formula, symmetry, theory, remark, result, experimental value
Au3CaY2, "P4/mmm, no. 123", PET-OMat-S (machine-learned potential), -, arithmetic mean of the Voigt and Reuss shear moduli 23.99 GPa; polycrystalline Young's modulus (Hill) 63.91 GPa; C11 89.69 GPa; C12 49.76 GPa; C13 49.26 GPa; C33 95.78 GPa, -
FePd3Pt, "Cm, no. 8", EAM (force field), -, arithmetic mean of the Voigt and Reuss shear moduli 63.75 GPa; polycrystalline Young's modulus (Hill) 174.3 GPa; Γ-point frequency of the computational cell's topmost phonon branch 214.4 cm-1; ΔH_mix relative to FePt4 (I4/m) and FePd4 (I4/m) 28.95 meV atom⁻¹; Poisson's ratio from the Hill-averaged bulk and shear moduli 0.367; aggregate compressional wave velocity V_P 4.737 km s⁻¹, -
C4SiTa2Zr, "P3m1, no. 156", PET-OMat-S (machine-learned potential), -, arithmetic mean of the Voigt and Reuss shear moduli 59.45 GPa; polycrystalline Young's modulus (Hill) 160.3 GPa; C11 275.2 GPa; C12 117.2 GPa; C13 129.0 GPa; C33 286.9 GPa, -
CdCsF5K2, "Immm, no. 71", PET-MAD-S 1.6 (machine-learned potential), -, arithmetic mean of the Voigt and Reuss shear moduli 15.42 GPa; polycrystalline Young's modulus (Hill) 40.91 GPa; Poisson's ratio from the Hill-averaged bulk and shear moduli 0.327; aggregate compressional wave velocity V_P 3.880 km s⁻¹; polycrystalline transverse sound velocity 1.969 km s⁻¹; θ_D^el 244.5 K, -
MgGaVS3Se, Cm, MACE-MPA-0 (machine-learned potential), -, arithmetic mean of the Voigt and Reuss shear moduli 13.71 GPa; polycrystalline Young's modulus (Hill) 35.43 GPa; Γ-point frequency of the computational cell's topmost phonon branch 369.2 cm-1; Poisson's ratio from the Hill-averaged bulk and shear moduli 0.292; aggregate compressional wave velocity V_P 3.808 km s⁻¹; polycrystalline transverse sound velocity 2.064 km s⁻¹, -
Ag2BeS4Sn, "I-4, no. 82", PET-MAD-S 1.6 (machine-learned potential), -, arithmetic mean of the Voigt and Reuss shear moduli 19.68 GPa; polycrystalline Young's modulus (Hill) 53.28 GPa; C11 81.93 GPa; C12 54.23 GPa; C13 51.34 GPa; C33 70.65 GPa, -
SrRhZn, Pnma, PET-OMat-S (machine-learned potential), -, arithmetic mean of the Voigt and Reuss shear moduli 27.41 GPa; polycrystalline Young's modulus (Hill) 71.71 GPa; Poisson's ratio from the Hill-averaged bulk and shear moduli 0.308; aggregate compressional wave velocity V_P 3.892 km s⁻¹; polycrystalline transverse sound velocity 2.049 km s⁻¹; θ_D^el 244.6 K, -
NiCu2AgAl, Pm, MACE-MPA-0 (machine-learned potential), -, arithmetic mean of the Voigt and Reuss shear moduli 41.48 GPa; polycrystalline Young's modulus (Hill) 111.3 GPa; Γ-point frequency of the computational cell's topmost phonon branch 347.1 cm-1; ΔH_mix relative to NiCu3Al (R3m) and NiAg3Al (R3m) 40.24 meV atom⁻¹; Poisson's ratio from the Hill-averaged bulk and shear moduli 0.341; aggregate compressional wave velocity V_P 4.699 km s⁻¹, -
CdRb4Sn2Zn, "C2/m, no. 12", PET-OMAD-S (machine-learned potential), -, arithmetic mean of the Voigt and Reuss shear moduli 7.55 GPa; polycrystalline Young's modulus (Hill) 19.02 GPa; Poisson's ratio from the Hill-averaged bulk and shear moduli 0.260, -
InTi5, "Amm2, no. 38", SevenNet-l3i5 (machine-learned potential), -, arithmetic mean of the Voigt and Reuss shear moduli 19.99 GPa; polycrystalline Young's modulus (Hill) 56.46 GPa; Poisson's ratio from the Hill-averaged bulk and shear moduli 0.413; aggregate compressional wave velocity V_P 4.986 km s⁻¹; polycrystalline transverse sound velocity 1.923 km s⁻¹; θ_D^el 247.1 K, -
Bi3Sb5Sc10Te2, "Amm2, no. 38", PET-OMat-S (machine-learned potential), -, arithmetic mean of the Voigt and Reuss shear moduli 30.63 GPa; polycrystalline Young's modulus (Hill) 78.64 GPa; Γ-point frequency of the computational cell's topmost phonon branch 201.0 cm-1; ΔH_mix relative to Sc5Bi4Te (I4/mmm) and Sc5Sb4Te (I4/mmm) 2.576 meV atom⁻¹; Poisson's ratio from the Hill-averaged bulk and shear moduli 0.284; aggregate compressional wave velocity V_P 4.058 km s⁻¹, -
SZn, "C222, no. 21", PET-MAD-S 1.6+D3(BJ) (machine-learned potential), -, arithmetic mean of the Voigt and Reuss shear moduli 43.33 GPa; polycrystalline Young's modulus (Hill) 112.1 GPa; Poisson's ratio from the Hill-averaged bulk and shear moduli 0.294, "SZn (F-43m): Young's modulus 74.5 GPa (Cleartran grade); SZn (sphalerite, F-43m): Poisson's ratio 0.31 (isotropic polycrystal average); SZn (β, F-43m): shear modulus 31.2 GPa"
CuFe2MnTe4, "P-42m, no. 111", MACE-MPA-0 (machine-learned potential), not the ground state; doubtful: it relaxed to a cell whose proportions differ from the given one's by over 8%, arithmetic mean of the Voigt and Reuss shear moduli 14.94 GPa; polycrystalline Young's modulus (Hill) 34.59 GPa; Γ-point frequency of the computational cell's topmost phonon branch 221.3 cm-1; ΔH_mix relative to MnCu3Te4 (P-43m) and MnFe3Te4 (P-43m) -37.09 meV atom⁻¹; Poisson's ratio from the Hill-averaged bulk and shear moduli 0.158; aggregate compressional wave velocity V_P 2.483 km s⁻¹, -
AgCl6FrSn, "P312, no. 149", HISS, -, arithmetic mean of the Voigt and Reuss shear moduli 4.12 GPa; polycrystalline Young's modulus (Hill) 11.20 GPa; C11 21.92 GPa; C12 13.96 GPa; C13 8.71 GPa; C33 15.87 GPa, -
Cu4Ga3SnSr2, "P-4m2, no. 115", PET-OMAD-S (machine-learned potential), doubtful: the cell is unstable against strain in DFT, arithmetic mean of the Voigt and Reuss shear moduli 20.12 GPa; polycrystalline Young's modulus (Hill) 54.81 GPa; C11 114.9 GPa; C12 23.97 GPa; C13 55.31 GPa; C33 97.28 GPa, -
Ga4La9, "I4/m, no. 87", SevenNet-l3i5 (machine-learned potential), -, arithmetic mean of the Voigt and Reuss shear moduli 7.73 GPa; polycrystalline Young's modulus (Hill) 21.29 GPa; C11 37.33 GPa; C12 28.55 GPa; C13 21.64 GPa; C33 40.83 GPa, -
BFe, "Cmcm, no. 63", PET-OMat-S (machine-learned potential), -, arithmetic mean of the Voigt and Reuss shear moduli 155.7 GPa; polycrystalline Young's modulus (Hill) 386.9 GPa; Poisson's ratio from the Hill-averaged bulk and shear moduli 0.242; aggregate compressional wave velocity V_P 8.120 km s⁻¹; polycrystalline transverse sound velocity 4.734 km s⁻¹; θ_D^el 782.8 K, "BFe (Pnma): Young's modulus 350 GPa, Poisson's ratio 0.15"
AsRu2S2Sb, "P21, no. 4", PET-OMAD-S (machine-learned potential), -, arithmetic mean of the Voigt and Reuss shear moduli 93.50 GPa; polycrystalline Young's modulus (Hill) 230.4 GPa; Γ-point frequency of the computational cell's topmost phonon branch 442.1 cm-1; ΔH_mix relative to RuAsS (P21) and RuSbS (P21) 4.396 meV atom⁻¹; Poisson's ratio from the Hill-averaged bulk and shear moduli 0.232; aggregate compressional wave velocity V_P 5.978 km s⁻¹, -
C4MoTiZr3, "Cm, no. 8", MACE-MPA-0 (machine-learned potential), -, arithmetic mean of the Voigt and Reuss shear moduli 129.6 GPa; polycrystalline Young's modulus (Hill) 321.1 GPa; Γ-point frequency of the computational cell's topmost phonon branch 680.5 cm-1; ΔH_mix relative to Ti4MoC4 (I4/m) and Zr4MoC4 (I4/m) 31.98 meV atom⁻¹; Poisson's ratio from the Hill-averaged bulk and shear moduli 0.239; aggregate compressional wave velocity V_P 7.624 km s⁻¹, -
Ag2SbS3, Imm2, PET-MAD-S 1.6 (machine-learned potential), -, arithmetic mean of the Voigt and Reuss shear moduli 13.57 GPa; polycrystalline Young's modulus (Hill) 36.96 GPa; Poisson's ratio from the Hill-averaged bulk and shear moduli 0.362; aggregate compressional wave velocity V_P 3.537 km s⁻¹; polycrystalline transverse sound velocity 1.647 km s⁻¹; θ_D^el 191.4 K, -
Mg5S3Te2, "Immm, no. 71", DFT-PBEsol, -, arithmetic mean of the Voigt and Reuss shear moduli 42.04 GPa; polycrystalline Young's modulus (Hill) 103.2 GPa; Γ-point frequency of the computational cell's topmost phonon branch 322.1 cm-1; Poisson's ratio from the Hill-averaged bulk and shear moduli 0.227; aggregate compressional wave velocity V_P 5.599 km s⁻¹; polycrystalline transverse sound velocity 3.328 km s⁻¹, -
LiNaO2Zn, "C2/m, no. 12", DFT-PBEsol, -, arithmetic mean of the Voigt and Reuss shear moduli 28.73 GPa; polycrystalline Young's modulus (Hill) 75.96 GPa; Poisson's ratio from the Hill-averaged bulk and shear moduli 0.322; aggregate compressional wave velocity V_P 5.466 km s⁻¹; polycrystalline transverse sound velocity 2.800 km s⁻¹, -
AgBiNi2Pd4, "P4/mmm, no. 123", PET-OMat-S (machine-learned potential), -, arithmetic mean of the Voigt and Reuss shear moduli 39.46 GPa; polycrystalline Young's modulus (Hill) 108.1 GPa; C11 205.6 GPa; C12 82.68 GPa; C13 124.7 GPa; C33 174.7 GPa, -
CaTi2In4, I4/mmm, PET-OMat-S (machine-learned potential), -, arithmetic mean of the Voigt and Reuss shear moduli 30.74 GPa; polycrystalline Young's modulus (Hill) 78.86 GPa; C11 90.25 GPa; C12 45.70 GPa; C13 46.31 GPa; C33 87.20 GPa, -